Computed values

formula; space group; system; observed; method; remark; result
monoclinic ZrS2; P21/c; -; -; PET-OMAD-S (machine-learned potential); -; ω_max(Γ) of the simulation cell 384.1 cm⁻¹
triclinic Sc4Ir; P-1; -; -; PET-OMat-S (machine-learned potential); -; ω_max(Γ) of the simulation cell 253.2 cm⁻¹
K4Ga3BC4; Imm2; -; -; SevenNet-l3i5 (machine-learned potential); doubtful: it relaxed to a cell whose proportions differ from the given one's by over 8%; "ω_max(Γ) of the simulation cell 1003 cm⁻¹; energy relative to the composition-weighted average of KBC and KGaC in their P63/mmc forms 89.64 meV atom⁻¹"
ZnCdHg2SeS2Te; Pm; -; -; r2SCAN; -; "ω_max(Γ) of the simulation cell 268.6 cm⁻¹; energy relative to the composition-weighted average of Cd2Hg2SeS2Te and Zn2Hg2SeS2Te in their Pm forms 2.063 meV atom⁻¹"
orthorhombic KCaI3; Cmcm; -; -; HSE06; -; ω_max(Γ) of the simulation cell 186.5 cm⁻¹
Na2PdSe2; Cmc21; -; -; PBEsol; -; ω_max(Γ) of the simulation cell 240.4 cm⁻¹
rock-salt YS; Fm-3m; -; Poisson's ratio 0.284 (NaCl type, polycrystal), longitudinal speed of sound 5.79 km/s (from the elastic constants, on a single crystal), transverse speed of sound 3181 m/s (NaCl type, polycrystal), Debye temperature 358 K (single crystal, calorimetric, low-temperature specific heat); LDA; -; "ω_max(Γ) of the simulation cell 310.5 cm⁻¹; Poisson's ratio (Voigt–Reuss–Hill average) 0.306; speed of sound (longitudinal, polycrystalline) 5.923 km/s; transverse wave speed c_T in a polycrystalline solid 3.128 km/s; elastic-constant Debye temperature T_D 384.2 K"
rhombohedral NiCN2; R-3m; -1.5% (0001) biaxial strain; -; HSE06; -; "ω_max(Γ) of the simulation cell 2273 cm⁻¹; largest on-site spin moment 1.648 μB; E(ε) − E(0) 2.946 meV atom⁻¹; average in-plane normal stress (+ tensile, − compressive) -3.203 GPa"